Simulation summary

We ran PBEsol on As2 V3 in P4/m, no. 83 and found that its volume is 14.1 Å³ per atom. In experiments on it, the volume is 14.78 Å³/atom (diffraction).